Computed values

Experimentally, unstrained SrTiO3 (Pm-3m) has a volume of 11.91 Å³/atom (diffraction). With PET-OMAD-S (machine-learned potential), we obtain for cubic perovskite STO ((001) biaxial strain, ε = +2%) a cell volume per atom of 12.1 Å³/atom.

When HfO2 (Fm-3m) at ambient pressure is measured, the volume is 11.15 Å³/atom (diffraction). With SevenNet-0 (machine-learned potential), we obtain for c-hafnia (under 12 GPa) a cell volume per atom of 10.4 Å³/atom.

Calculations on hexagonal CaGa$_{2}$ (P6$_{3}$/mmc) with PET-OMat-S (machine-learned potential) yield a cell volume per atom of 21.6 Å³/atom.

With PBE+D4, we obtain for monoclinic AuBiCl$_{4}$ (C2/m) a cell volume per atom of 28.8 Å³/atom.

As measured, Cu (Fm-3m) has a volume of 11.79 Å³/atom (293 K, diffraction). Calculations on fcc copper with GFN1-xTB (tight binding) yield a cell volume per atom of 14.0 Å³/atom.

With PBE+D3(BJ), we obtain for trigonal HfSSe (P3m1) a cell volume per atom of 22.9 Å³/atom.

Calculations on tetragonal ZnSc$_{2}$SiO$_{6}$ (I4/m) (under 2 GPa) with LDA yield a cell volume per atom of 9.3 Å³/atom.

With rVV10, we obtain for ZrPdS4 (P2/m) a cell volume per atom of 20.9 Å³/atom.

Calculations on Bi3SbSe3Te3 (Cm) (+1% biaxial strain in the (001) plane) with r²SCAN yield a cell volume per atom of 33.2 Å³/atom.

Calculations on tetragonal ordered Ba$_{0.5}$Sr$_{0.5}$F$_{2}$ (P4/mmm) ((100) biaxial strain, ε = -1%) with PET-MAD-S 1.6 (machine-learned potential) yield a cell volume per atom of 17.7 Å³/atom.

Calculations on monoclinic ordered Si$_{0.5}$Ge$_{2.5}$N$_{4}$ (Pm) ((001) biaxial strain, ε = -1.5%) with PBEsol yield a cell volume per atom of 11.8 Å³/atom.

Calculations on trigonal Au$_{2}$CuIn$_{3}$Sn$_{6}$ (P3m1) ((0001) biaxial strain, ε = +0.8%) with PBEsol yield a cell volume per atom of 24.6 Å³/atom.

Experiment gives unstrained LiAlO2 (P41212) a volume of 10.52 Å³/atom (diffraction). With rigid-ion Morse (force field), we obtain for layered α-lithium aluminum oxide ((0001) biaxial strain, ε = -0.5%) a cell volume per atom of 7.9 Å³/atom.

Calculations on Cd4SSeTe2 (P3m1) (+2% uniaxial deformation along [0001]) with PBEsol yield a cell volume per atom of 30.4 Å³/atom.

Calculations on rhombohedral Fe$_{3}$Co$_{3}$O$_{8}$ (R$\bar{3}$m) with PBEsol yield a cell volume per atom of 9.6 Å³/atom.

Calculations on orthorhombic Al$_{4}$P$_{2}$AsSb (Pmm2) with PBEsol yield a cell volume per atom of 23.0 Å³/atom.

With r²SCAN, we obtain for trigonal In$_{4}$Ga$_{3}$AlN$_{8}$ (P3m1) ((11$\bar{2}$0) biaxial strain, ε = -1%) a cell volume per atom of 13.2 Å³/atom.

With PET-OMat-S (machine-learned potential), we obtain for orthorhombic InAlPSb (Pmm2) a cell volume per atom of 28.0 Å³/atom.

Experiment gives GaAs (F-43m) a volume of 22.59 Å³/atom (diffraction). With LDA, we obtain for ZB gallium arsenide a cell volume per atom of 22.2 Å³/atom.

With PBE, we obtain for tetragonal ordered Al$_{0.5}$Ga$_{0.5}$Sb (P$\bar{4}$m2) a cell volume per atom of 30.1 Å³/atom.

With PBEsol, we obtain for rock-salt erbium phosphide (remark: not the ground state) a cell volume per atom of 21.4 Å³/atom.

Experimentally, KF (Fm-3m) has a volume of 19.11 Å³/atom (diffraction). Calculations on KF (Fm-3m) with PBEsol yield a cell volume per atom of 18.6 Å³/atom.

With PET-MAD-S 1.6+D3(BJ) (machine-learned potential), we obtain for CdHgBr4 (P-4m2) (+2% biaxial strain in the (001) plane) a cell volume per atom of 33.0 Å³/atom.

With PBEsol, we obtain for rhombohedral BST50 (R3m) a cell volume per atom of 12.2 Å³/atom.

Calculations on Na2LiSbO4 (P-6m2) with PBEsol yield a cell volume per atom of 13.0 Å³/atom.

When AlPS4 (P222) is measured, the volume is 23.99 Å³/atom (diffraction). With PET-MAD-S 1.6+D3(BJ) (machine-learned potential), we obtain for tetragonal aluminum thiophosphate (P$\bar{4}$2c) a cell volume per atom of 24.2 Å³/atom.

As measured, unstrained NaI (Fm-3m) has a volume of 33.90 Å³/atom (diffraction). Calculations on cubic sodium iodide (Fm$\bar{3}$m) ((111) biaxial strain, ε = +0.5%) with TPSS yield a cell volume per atom of 34.6 Å³/atom.

Calculations on monoclinic Ca$_{2}$SbVO$_{6}$ (P2$_{1}$/c) with CHGNet 0.3.0 (machine-learned potential) yield a cell volume per atom of 12.2 Å³/atom.

With LDA, we obtain for monoclinic CuCo$_{2}$BiO$_{4}$ (C2/m) a cell volume per atom of 11.0 Å³/atom.

With LDA, we obtain for tetragonal AsGa$_{2}$AlN$_{4}$ (P$\bar{4}$m2) (under 3 GPa) a cell volume per atom of 11.6 Å³/atom.

When Ag2O (Pn-3m) is measured, the volume is 17.50 Å³/atom (diffraction). With PBE, we obtain for cubic silver(I) oxide a cell volume per atom of 18.9 Å³/atom.

Calculations on monoclinic Ti$_{2}$W$_{3}$Cu (C2) with PBEsol yield a cell volume per atom of 15.3 Å³/atom.